Calculations on hcp Ar with DFT (LDA) yield a V/N of 30.0 A^3/atom.

Calculations on ZrNb$_{4}$C$_{3}$ (P6$_{3}$/mmc) with MACE-MPA-0 (machine-learned potential) yield a V/N of 13.8 A^3/atom.

Calculations on Al$_{3}$Ag$_{2}$Y$_{2}$ (C2/m) with r2SCAN+rVV10 yield a V/N of 20.3 A^3/atom.

Measurements on GeO2 (P42/mnm) find a volume of 9.20 Å³/atom (diffraction). Calculations on cristobalite-type GeO$_{2}$ (P4$_{1}$2$_{1}$2) with PET-OMAD-S (machine-learned potential) yield a V/N of 14.8 A^3/atom.

With DFT-r2SCAN, we obtain for TaV7 (I4/mmm) (at 8 GPa) a V/N of 13.4 A^3/atom.

With DFT-HSE06, we obtain for KCsPH$_{5}$ (Cm) a V/N of 20.7 A^3/atom.

Calculations on Sn$_{6}$Ru$_{5}$Co (C2/m) ((001) plane strained biaxially by +2.4%) with DFT-PBEsol yield a V/N of 19.3 A^3/atom.

Calculations on LaNd2SnO (P4/mmm) (-1% biaxial strain in the (001) plane) with PET-OMat-S (machine-learned potential) yield a V/N of 24.8 A^3/atom.